Calculated properties

Within PET-MAD-S 1.6 (machine-learned potential), WMo3N4 in P-3m1 (uniaxial [0001] strain of -2.25%) is found to have an atomic volume of 9.9 Å^3/atom.
Within PBE0@PBE, a sheet of NbOBrI (+0.75% equibiaxial in-plane strain) is found to have an ionization potential of 6.20 eV.
Si3Ge2Sn in Imm2 (+0.5% biaxial strain in the (001) plane) was studied in HSE06@PBE, where its calculated bandgap energy equals 0.76 eV.
In5PSb4 in R3m was studied in PW91 (remark: doubtful), where its average DOS within approximately ±0.2 eV of the Fermi level equals 0.046 states/eV per atom.
TiFe2Rh2Pt3 in Ibam was studied in PBE, where its atomic volume equals 14.4 Å^3/atom.
cubic perovskite PbTiO3 was studied in vdW-DF-C09, where its atomic volume equals 12.2 Å^3/atom. As measured, PbTiO3 (P4mm) has a volume of 12.63 Å³/atom (diffraction).
Within CHGNet 0.3.0+D3(BJ) (machine-learned potential), Zn2SSe in P-4m2 (+0.5% biaxial strain in the (001) plane) is found to have a strain-induced change in total energy of 0.093 meV per atom and a mean biaxial stress (tension positive) of 0.156 GPa.
Within PBE+D2, CuGaF2Cl2 in P4mm (cell parameters taken from CuAlF2Cl2) is found to have a calculated bandgap energy of 0.00 eV.
Within PET-OMAD-S (machine-learned potential), tetragonal Zn3P2 (+0.8% biaxial strain parallel to (001)) is found to have an atomic volume of 18.0 Å^3/atom. In the lab, unstrained Zn3P2 (P42/nmc) shows a volume of 18.59 Å³/atom (diffraction).
Within AM05, wurtzite InAs in P6_3mc (remark: doubtful) is found to have a Hill shear modulus of 24.65 GPa, an E_VRH of 64.15 GPa, a C11 of 89.23 GPa, a C12 of 42.84 GPa, a C13 of 28.88 GPa and a C33 of 104.7 GPa. Measurements on InAs (F-43m) find a shear modulus of 28 GPa and a Young's modulus of 76 GPa (polycrystal).
L12 FeNi3 was studied in AM05, where its net magnetization equals 1.19 μB per atom. Experiment gives it a saturation moment per atom of 1.183 μB (magnetic induction).
SrCaNi5Zn5 in Cmm2 (uniaxial [100] strain of +1.5%) was studied in LDA, where its atomic volume equals 14.7 Å^3/atom.
Within PBE, ZrSnSe4 in P-4m2 is found to have an atomic volume of 26.2 Å^3/atom.
CuAlBr4 in Cmmm was studied in LDA, where its E_f equals -1.10 eV per atom.
BaSrSnTiO6 in Pmmm (+1% uniaxial strain along [001]) was studied in PBEsol, where its effective mass of electrons equals 0.40 m_0.
Within LDA, InCl in Cmcm is found to have a bulk modulus of 28 GPa.